Simulation summary

* tetragonal ordered Hf0.5Zr0.5N [P4/mmm, #123]: GGA-PBEsol (remark: doubtful) average band velocity magnitude at EF 10.20 10⁵ m/s
* hexagonal NbP [P63/mmc, #194], B4-type starting model: AM05 (remark: doubtful) average band velocity magnitude at EF 4.332 10⁵ m/s
* WMn2Sn [Fm-3m]: DFT-LDA average band velocity magnitude at EF 2.769 10⁵ m/s
* HfMoN2 [P-3m1], +0.75% uniaxial strain along [1-100]: GGA-PBEsol (remark: doubtful) average band velocity magnitude at EF 3.714 10⁵ m/s
* WC-type VN [P-6m2, #187]: PW91+SOC average band velocity magnitude at EF 2.389 10⁵ m/s
* PtCu3 [Pm-3m], on the lattice of PtNi3: SCAN (remark: doubtful) average band velocity magnitude at EF 6.077 10⁵ m/s
* B2 TiCu [Pm-3m]: revPBE average band velocity magnitude at EF 2.994 10⁵ m/s, largest on-site spin moment 0.570 μB
* rhombohedral Zr2AsO [R-3m, #166], pressurized to 7.5 GPa: LAK average band velocity magnitude at EF 4.792 10⁵ m/s
* hexagonal SnBi [P63/mmc, #194]: GGA-PBE (remark: doubtful) average band velocity magnitude at EF 6.884 10⁵ m/s, ΔE relative to Cmce 24.54 meV/atom
* hexagonal ordered TiSi0.5Ge0.5 [P-6m2, #187], biaxially strained by +2% in the (11-20) plane: DFT-LDA average band velocity magnitude at EF 2.689 10⁵ m/s, ΔE vs. the undeformed cell 5.311 meV/atom, avg. in-plane stress (+ = tension) 2.863 GPa
* hexagonal ordered Hf0.5Ti0.5N [P-6m2, #187]: DFT-LDA (remark: doubtful) average band velocity magnitude at EF 4.244 10⁵ m/s
* FeCoAgPb [F-43m], at 3 GPa: GGA-PBE average band velocity magnitude at EF 3.209 10⁵ m/s, largest on-site spin moment 2.905 μB
* tetragonal Nb2CN [P4/mmm, #123], +0.75% [110]/[001] shear strain: GGA-PBE average band velocity magnitude at EF 7.751 10⁵ m/s, ΔE vs. the undeformed cell 0.264 meV/atom, shearing stress (τ) 1.013 GPa
* hexagonal MnTe [P63/mmc, #194], biaxially strained by +2% in the (11-20) plane: WC average band velocity magnitude at EF 3.311 10⁵ m/s, largest on-site spin moment 3.845 μB; vs measured: MnTe (P63/mmc): ordered moment 4.62 μB (for Mn, at 2 K, by neutron diffraction, on a single crystal)
* L11 CuPt [R-3m, #166]: MS2 average band velocity magnitude at EF 7.469 10⁵ m/s
* rhombohedral ordered HgTe0.5S0.5 [R-3m, #166], fixed Pb2TeS cell: LAK (remark: doubtful) average band velocity magnitude at EF 4.754 10⁵ m/s